Calculated properties

LDA predicts that the (0001) Fe₃Ni₂ surface [R3̄m] (slab thickness = 8.2 Å) has an E_vac − EF of 3.65 eV. GGA-PBEsol predicts that the (11-20) surface of S [Pm-3m] (8.9 Å film) has an E_vac − EF of 5.08 eV. Measurements on S (Fddd) find a work function of 5.4 eV. r²SCAN predicts that substitutional B in a sheet of carbon (doped with 3.12% boron) (remark: doubtful) has an E_vac − EF of 5.09 eV. vdW-DF-cx gives the (110) ordered TiGa₀.₅Al₀.₅ surface [Pmmm] (slab thickness = 11.6 Å) an E_vac − EF of 4.10 eV. LDA predicts that the (001) Ta₂TiC₃ surface [Immm] (slab thickness = 4.7 Å) has an E_vac − EF of 4.52 eV. GGA-PBEsol predicts that the (112̄0) TaWN₂ surface [P6̄m2] (slab thickness = 4.3 Å) has an E_vac − EF of 4.15 eV. GGA-PBE gives the (100) D022 VNi₃ surface (slab thickness = 7.1 Å) an E_vac − EF of 4.73 eV. GGA-PBE gives the (110) L10 PtZn surface [P4/mmm] (slab thickness = 8.1 Å) an E_vac − EF of 4.71 eV. GGA-PBEsol predicts that the (100) ordered W₀.₅Mo₀.₅N surface [Imm2] (slab thickness = 8.6 Å) has an E_vac − EF of 4.27 eV. GGA-PBE gives a (110) film of Mg2Si (about 11 Å thick, with Be for the outermost Mg) an E_vac − EF of 4.95 eV. GGA-PBEsol gives the (100) MoNi₃ surface [Pmmn] (slab thickness = 4.2 Å) an E_vac − EF of 5.12 eV. r2SCAN+rVV10 gives the (11-20) surface of MoRuN2 [P63/mmc] (4.3 Å film) an E_vac − EF of 4.36 eV. GGA-PBE gives the (112̄0) SrPtAs surface [P6₃/mmc] (slab thickness = 4.3 Å) an E_vac − EF of 3.48 eV. GGA-PBE predicts that the (110) surface of NiCuAl [F-43m] (5.9 Å film) has an E_vac − EF of 4.43 eV. r2SCAN+rVV10 predicts that the (001) orthorhombic Ti₃Sn surface (slab thickness = 9.4 Å) has an E_vac − EF of 4.39 eV. PBE+D3(BJ) gives a sheet of NbSe2 [P63/mmc] (4 layers) an E_vac − EF of 5.57 eV. When NbSe2 (P63/mmc) is measured, the work function is 5.9 eV. GGA-PBE gives the (112̄0) MoRu surface [P6̄m2] (slab thickness = 5.5 Å) an E_vac − EF of 4.43 eV. r2SCAN+rVV10 predicts that the (001) LaNiSi₂ surface [Cmcm] (slab thickness = 8.2 Å) has an E_vac − EF of 3.91 eV. LDA gives the (010) surface of Hf4CN [Cmmm] (11.4 Å film) an E_vac − EF of 3.00 eV. LDA gives the (111) Al₃Co surface [Pm3̄m] (slab thickness = 8.6 Å) an E_vac − EF of 4.45 eV. r2SCAN+D3(BJ) gives the (100) HfZrCN surface [Pmn2₁] (slab thickness = 8.1 Å) an E_vac − EF of 3.62 eV. GGA-PBEsol gives a (110) film of NaYAgIn (about 8 Å thick, with Zn for the outermost In) an E_vac − EF of 3.21 eV. GGA-PBEsol predicts that the (112̄0) Mg₄InSb surface [R3̄m] (slab thickness = 7.1 Å) has an E_vac − EF of 3.88 eV. GGA-PBEsol gives the (11-20) surface of TaNbN [P3m1] (7.7 Å film) an E_vac − EF of 3.69 eV. optB88-vdW predicts that a 2D sheet of TaMoSe₄ [Cm] (1 layer thick) has an E_vac − EF of 5.57 eV. GGA-PBE gives the (001) cubic zirconium carbide surface (slab thickness = 4.7 Å) (remark: doubtful) an E_vac − EF of 3.04 eV. As measured, ZrC (Fm-3m) has a work function of 3.8 eV. LDA gives the (112̄0) FeCoNi surface [P3m1] (slab thickness = 6.1 Å) an E_vac − EF of 4.35 eV. GGA-PBEsol gives a (110) surface slab of ordered Ta₀.₂₅Nb₀.₇₅ (≈12 Å thick, Nb → W substitution at the outermost Nb sites) an E_vac − EF of 4.77 eV. r²SCAN gives the (110) surface of YCu [Pm-3m] (14.7 Å film) an E_vac − EF of 3.29 eV. GGA-PBEsol predicts that the (11-20) surface of Ti2TaW3 [P3m1] (9.0 Å film) has an E_vac − EF of 4.71 eV. GGA-PBE predicts that neutral Sb on the Te site (next to 4 Bi and 2 Sb) in a sheet of BiSbTe₃ (periodic cell with 20 atoms) has an E_vac − EF of 4.98 eV. GGA-PBE gives the (100) CoPtGeSi surface [Pmn2₁] (slab thickness = 7.0 Å) an E_vac − EF of 4.71 eV.